Computed values

Compound	Symmetry	Case	measured	Method	Remark	Result
MnFe2Al3	P4/mmm	at 4 GPa	-	WC	-	computed band gap 0.00 eV
Cu2HgPbS2Te2	Fmm2	-	-	PET-MAD-S 1.6 (machine-learned potential)	-	volume 26.5 Å³/atom
YCd2	Fd-3m, #227	-	YCd2 (P-3m1): volume = 24.09 Å³/atom (diffraction)	mBEEF	-	volume 23.9 Å³/atom
ordered CaSe0.5Te0.5	R-3m, #166	-	-	LDA	-	computed band gap 1.44 eV
ordered HgS0.125Se0.875	P3m1, #156	-	-	Stillinger-Weber (force field)	without LO-TO splitting	highest zone-center phonon 334 cm-1
Ag2CaBaAsP	C2/m, #12	-	-	PET-MAD-S 1.6 (machine-learned potential)	-	volume 24.1 Å³/atom
TiGe2O6	P-31m, #162	-	-	HSE06	-	computed band gap 3.75 eV
SnCuNb2	P4/mmm, #123	-	-	r²SCAN	-	resistivity at 300 K 16.7 μΩ cm
rhombohedral TiBaO3	R3m, #160	-	volume = 12.83 Å³/atom (diffraction)	GGA-PBEsol	-	volume 12.7 Å³/atom
Gd2BiO2	I4/mmm	-	-	r²SCAN	-	density of states within about 0.2 eV of the Fermi level 0.127 states/eV per atom; spin polarisation near the Fermi level -3.21 %; largest spin moment on one atom 6.914 μB
Ga4PAs2Sb	P-4m2, #115	-	-	r²SCAN	-	electron effective mass 0.06 m_e
B7NSb6	R3, #146	-	-	GGA-PBEsol	-	hole mass (harmonic mean over directions) 0.535 m_e; shear modulus (Hill average) 94.29 GPa; Young's modulus (Hill average) 224.0 GPa; elastic constant C11 254.0 GPa; elastic constant C12 55.55 GPa
CdHgZn2S4	I-4	-	-	LDA	-	electron effective mass 0.10 m_e
ZrRh2Cu	P4/mmm	-	-	GGA-PBEsol	-	resistivity at 300 K 20.6 μΩ cm
AlInSc2N4	R-3m, #166	(0001) plane strained biaxially by +0.75%	-	DD-r²SCANH	-	computed smallest direct gap 3.442 eV
Hg3CdSTe3	R3m, #160	-	-	LDA	without LO-TO splitting	highest zone-center phonon 247 cm-1
AlNiCo2	P4/mmm, #123	at p = 12 GPa	-	MACE-MPA-0 (machine-learned potential)	doubtful: it relaxed to a cell whose proportions differ from the given one's by over 8%; without LO-TO splitting	highest zone-center phonon 359 cm-1
Sc2ZrAg3	P4/mmm	on the lattice of Sc2ZrPd3	-	GGA-PBEsol	-	resistivity times mean free path, ρλ (along c) 12.03 10⁻¹⁶ Ω m²
V4WRu	P4/mmm	-	-	TPSS	-	density of states within about 0.2 eV of the Fermi level 0.603 states/eV per atom
Sc2Co3Ga	R-3m	+0.5% uniaxial strain along [1-100]	-	optB88-vdW	-	density of states within about 0.2 eV of the Fermi level 1.159 states/eV per atom
AgCu2I4	I-4	-	-	HSE06	-	formation energy -0.36 eV/atom
Mg4CdZnO6	P-3m1	-	-	M06-HF	-	computed band gap 11.64 eV
Ga2PtRhTi2	P-6m2, #187	-	-	r²SCAN	-	density of states within about 0.2 eV of the Fermi level 0.574 states/eV per atom; Drude plasma energy (mean over directions) 5.078 eV; Drude plasma energy (in the basal plane) 3.885 eV; Drude plasma energy (along c) 6.868 eV; resistivity times mean free path, ρλ (mean over directions) 9.795 10⁻¹⁶ Ω m²; resistivity times mean free path, ρλ (in the basal plane) 17.00 10⁻¹⁶ Ω m²
VTaGe	Fmmm, #69	-	-	r²SCAN	-	volume 15.6 Å³/atom
ZrAl3-type InPd3	I4/mmm, #139	(100) plane strained biaxially by +2%	-	r²SCAN	doubtful: the average over energy may be far from the value at the Fermi level itself, and can even change the other way	density of states within about 0.2 eV of the Fermi level 0.336 states/eV per atom
NbAs	I41md	+2.4% biaxial strain in the (100) plane, other dimensions held	unstrained NbAs (I41md): band gap = 0 eV (metallic, no gap)	HSE06	-	computed band gap 0.00 eV
CsRbAu2H6	I-4m2	-	-	r²SCAN	-	density 5.825 g/cm³; mean distance to the nearest neighbour 1.955 Å; lattice constant a 6.287 Å; lattice constant c 8.918 Å; mean distance from Cs to its 12 nearest neighbours 3.200 Å; mean distance from Rb to its 12 nearest neighbours 3.200 Å
Ni2Pt7	P-31m, #162	(11-20) plane strained biaxially by +2.4%	-	MEAM (force field)	-	energy relative to the unstrained cell 14.89 meV/atom; mean in-plane stress, positive in tension 6.747 GPa
Ga2In2PAs3	P3m1, #156	-	-	HSE06	-	computed smallest direct gap 0.480 eV
cassiterite (SnO2)	-	(100) plane strained biaxially by -0.75%	unstrained SnO2 (rutile, P42/mnm): band gap = 3.8 eV (powder, UV-vis-NIR diffuse reflectance)	PBEsol+D3(BJ)-ATM+SOC	-	computed band gap 1.13 eV
CoCs2Cl4F2	I4/mmm, #139	-	-	r²SCAN	doubtful: two programs disagree under PBEsol	lattice constant a 6.810 Å
Cd3BeSe2Te2	Fmm2, #42	-	-	SG4	-	formation energy -0.42 eV/atom